Simulation summary

- Ti2CSn MAX phase (P63/mmc): WC volume 14.7 Å³ per atom
- Sc2InAl3N6 (Amm2), -2% biaxial strain in the (001) plane: PET-OMAD-S (machine-learned potential) energy relative to the unstrained structure 9.549 meV/atom, ⟨σ$_{∥}$⟩ (tension positive) -7.620 GPa
- Ge2N2O (Cc), +1% uniaxial strain along [010], other dimensions held: WC CBM effective mass 0.33 m₀
- Co2NiSi6 (Fmmm): GGA-PBE DOS near E$_{F}$ (about ±0.4 eV) 0.275 states/eV per atom
- intermetallic Co$_{2}$PtNi$_{5}$ (No. 123): GGA-PBEsol magnetic moment 0.90 μB/atom
- lithium lead hydride LiPbH$_{3}$ (No. 221), with the lattice vectors of LiBaH$_{3}$: GGA-PBE polycrystalline longitudinal sound velocity 3.140 km/s, shear sound speed (polycrystalline) 1.995 km/s, Debye temperature (elastic) 277.1 K
- ZrSi$_{2}$C$_{3}$ (No. 119): PET-OMat-S (machine-learned potential) B$_{0}$ 176 GPa
- InBN$_{2}$ (No. 156): SevenNet-0 (machine-learned potential) lowest ω$_{opt}$(Γ) (< 0 if imaginary) -87.98 cm⁻¹
- cobalt platinum nickel silicide CoPtNi$_{2}$Si$_{4}$ (No. 6): SevenNet-l3i5 (machine-learned potential) formation enthalpy -0.57 eV per atom
- europium platinum nickel carbide Eu$_{2}$Pt$_{2}$NiC$_{6}$ (No. 65): PBE+U lattice constant a 8.693 Å, b 9.086 Å, cell parameter along the c axis 3.365 Å
- HfSi$_{2}$O$_{6}$ (No. 21), under 12 GPa: LDA calculated band-gap energy 4.41 eV
- intermetallic CoNi$_{3}$Al$_{4}$ (No. 123), -0.75% (001) biaxial strain: EAM (force field) volume 13.3 Å³ per atom
- WMoS$_{2}$Te$_{2}$, isolated sheet, under an in-plane biaxial strain of +2.4%: GGA-PBEsol energy relative to the unstrained structure 13.63 meV/atom, mean in-plane stress (σ$_{xx}$ + σ$_{yy}$)/2 (negative in compression) 2.887 N/m
- rhodium oxide Rh$_{3}$O$_{4}$ (No. 227): r²SCAN calculated lowest direct band-gap energy E$_{dir}$ 0.644 eV
- corundum-type In$_{2}$O$_{3}$, shear strain of +1.5% between the [1-100] and [0001] directions: GGA-PBEsol (remark: without LO-TO splitting) highest phonon wavenumber at q = 0 (without LO–TO splitting) 589 cm⁻¹; vs observed: In2O3 (R-3c): highest zone-centre phonon 590 cm⁻¹ (the highest Raman-active mode, of Eg symmetry, at room temperature, by Raman scattering, on a powder)
- K2NiF4-type Ba$_{2}$RuO$_{4}$ (No. 139): GGA-PBE volume 15.8 Å³ per atom
- GeSiS4 (I-4): HSE06@PBE calculated band-gap energy 3.42 eV
- Si3GeSn2 (Imm2): LDA volume 23.9 Å³ per atom
- Ag3Cu9Sn4 (Pm), +4.5% uniaxial strain along [001]: RPBE volume 16.8 Å³ per atom
- gallium aluminum nitride Ga$_{2}$AlN$_{3}$ (No. 146), +1.2% (0001) biaxial strain: PET-OMat-S (machine-learned potential) volume 11.6 Å³ per atom
- SiWO$_{5}$ (No. 6): GGA-PBEsol (remark: doubtful) direction-averaged hole mass m$_{h}$ (harmonic mean) 3.436 m₀
- NbWTe4 (P-6m2), -1% biaxial strain in the (0001) plane: rev-vdW-DF2 strain perpendicular to the (0001) plane 0.751 %
- Ta$_{3}$AlC$_{2}$ MAX phase: RPBE DOS near E$_{F}$ (about ±0.4 eV) 0.202 states/eV per atom
- copper indium gallium oxide Cu$_{2}$InGaO$_{4}$ (No. 12), -2% axial strain in the [001] direction: r²SCAN longest Ga–neighbour distance in the first coordination sphere 2.041 Å, mean transverse strain ε$_{trans}$ 0.529 %